{"compound": "InGaN2", "space_group": "P3m1", "method": "DFT-PBE", "calculated band-gap energy [eV]": 0.23, "observed": "In0.5Ga0.5N (alloy, wurtzite, P63mc): band gap = 1.75 eV (film, 295 K, optical absorption)"}
{"compound": "F6KMg2Rb", "space_group": "Fm-3m", "method": "vdW-DF2", "cell volume per atom [A^3/atom]": 14.1}
{"compound": "Ga2O4Pb", "space_group": "Cc", "system": "under biaxial strain of +1.5% in the (001) plane, other dimensions fixed", "method": "DFT-PBE", "calculated band-gap energy [eV]": 3.40}
{"compound": "CdSiSe2", "space_group": "P-6m2", "system": "-3% uniaxial strain along [0001]", "method": "DFT-PBEsol", "average DOS within approximately ±0.2 eV of the Fermi level [states/eV per atom]": 0.258}
{"compound": "AgRu2Ta", "space_group": "Fm-3m", "system": "P = 15 GPa", "method": "DFT-PBE", "average DOS within approximately ±0.2 eV of the Fermi level [states/eV per atom]": 1.281, "average v_F [10⁵ m/s]": 3.094}
{"compound": "C2O3Zr5", "space_group": "R-3m", "method": "DFT (LDA)", "ΔE_f [eV atom⁻¹]": -2.10}
{"compound": "CoFeNi2", "space_group": "Pmmm", "system": "(001) biaxial strain, ε = -1%", "method": "revPBE", "average DOS within approximately ±0.2 eV of the Fermi level [states/eV per atom]": 0.798, "average v_F [10⁵ m/s]": 3.020, "spin polarization near the Fermi level [%]": -62.79, "maximum spin magnetic moment on a single atom [μ_B]": 2.652}
{"compound": "O5SiW", "space_group": "I4mm", "system": "P = 3 GPa", "method": "DFT-PBE", "calculated smallest direct gap [eV]": 1.766}
{"compound": "Ti7Ru3Al4", "space_group": "P4mm", "method": "MACE-MPA-0 (machine-learned potential)", "softest optical mode frequency at q = 0 (negative if unstable) [cm⁻¹]": 48.37}
{"compound": "GeO6Pb2Zr", "space_group": "Amm2", "method": "r²SCAN+rVV10", "electron band mass [m0]": 0.39}
{"compound": "Pt2S2SeTe", "space_group": "P3m1", "method": "PBE+D3(BJ)", "ΔE_f [eV atom⁻¹]": 0.03}
{"compound": "MoSeTe", "system": "two-dimensional structure", "method": "DFT-PBEsol", "softest optical mode frequency at q = 0 (negative if unstable) [cm⁻¹]": 137.5}
{"compound": "MnFeNi6", "space_group": "P4/mmm", "system": "+1.2% biaxial strain in the (110) plane", "method": "MACE-MPA-0 (machine-learned potential)", "strain energy per atom [meV per atom]": 3.788, "mean in-plane stress σ_∥ (positive = tensile) [GPa]": 4.414}
{"compound": "AlIn3N6Sc2", "space_group": "Fmmm", "system": "+0.75% shear, axes [010] and [001]", "method": "DFT-PBE", "remark": "doubtful: the k-points may have missed a band edge, or a crossing of bands", "harmonic average of the effective mass of holes over crystal directions [m0]": 0.604}
{"compound": "Mg6S4SnTe3", "space_group": "Immm", "system": "(001) biaxial strain, ε = +1%", "method": "DFT-PBEsol", "lattice parameter a [Å]": 3.927, "b [Å]": 5.800, "unit cell dimension c [Å]": 27.51, "crystallographic density D_x [g/cm³]": 4.111, "average nearest-neighbor distance [Å]": 2.670, "shortest center-to-vertex distance in the Mg coordination polyhedron [Å]": 2.561}
{"compound": "tungsten disulphide", "system": "two-dimensional structure, uniaxial Δa/a_0 = -0.5%, with a the shortest lattice vector", "method": "DFT-r2SCAN", "calculated band-gap energy [eV]": 1.94}
{"compound": "La3Ga2Al2Cl", "space_group": "Cm", "system": "+0.8% uniaxial strain along [010]", "method": "RPBE", "average DOS within approximately ±0.4 eV of the Fermi level [states/eV per atom]": 0.421}
{"compound": "HfZr2TiO8", "space_group": "I-42m", "method": "GW (G₀W₀@PBE)", "calculated band-gap energy [eV]": 5.33}
{"compound": "buetschliite (C2CaK2O6)", "system": "(10-10) biaxial strain, ε = -1%", "method": "DFT-PBEsol", "static dielectric constant κ": 7.0}
{"compound": "Bi2FeO6Sc", "space_group": "R3", "system": "(0001) biaxial strain, ε = -1%", "method": "DFT-PBEsol", "remark": "not the ground state", "cell volume per atom [A^3/atom]": 12.8}
{"compound": "ordered HgSe0.5Te0.5", "space_group": "P3m1", "method": "MACE-MPA-0 (machine-learned potential)", "cell volume per atom [A^3/atom]": 34.1}
{"compound": "ordered RuGe0.75Sn0.25", "space_group": "R3", "method": "PET-MAD-S 1.6+D3(BJ) (machine-learned potential)", "ΔE_f [eV atom⁻¹]": -0.21}
{"compound": "Br3CrIn", "space_group": "P21/c", "method": "DFT-PBE", "maximum spin magnetic moment on a single atom [μ_B]": 3.404}
{"compound": "Ga5N6Sc", "space_group": "Cm", "method": "RPBE", "remark": "doubtful: it includes the strain energy of another functional's geometry", "ΔE_f [eV atom⁻¹]": -0.51}
{"compound": "O2SnZn", "space_group": "P4mm", "method": "DFT (LDA)", "softest optical mode frequency at q = 0 (negative if unstable) [cm⁻¹]": 150.6}
{"compound": "cubic lithium iodide", "method": "DFT-r2SCAN", "remark": "doubtful", "harmonic average of the effective mass of holes over crystal directions [m0]": 0.825}
{"compound": "zirconium germanate", "space_group": "Cmmm", "system": "+1% [100] uniaxial strain", "method": "DFT-PBEsol", "strain energy per atom [meV per atom]": 1.010, "axial stress under uniaxial loading (tensile positive) [GPa]": 3.271}
{"compound": "ErEu2Ge2Rh2", "space_group": "Pbcm", "method": "PBE+U", "lattice parameter a [Å]": 5.881, "b [Å]": 7.884, "unit cell dimension c [Å]": 13.59}
{"compound": "ScPb2AsO6", "space_group": "Fm-3m", "method": "DFT-PBEsol", "cell volume per atom [A^3/atom]": 12.1}
{"compound": "PdP2", "space_group": "C2/c", "method": "DFT-PBEsol", "cell volume per atom [A^3/atom]": 16.4}
{"compound": "rock-salt titanium mononitride", "system": "under biaxial strain of +3% in the (110) plane, other dimensions fixed", "method": "DFT-PBEsol", "remark": "without LO-TO splitting", "highest Γ-point phonon frequency [cm⁻¹]": 488}
{"compound": "Co3Ga3MnPb", "space_group": "R3", "system": "(0001) biaxial strain, ε = -2%", "method": "PW91", "net spin moment [μB/atom]": 0.63}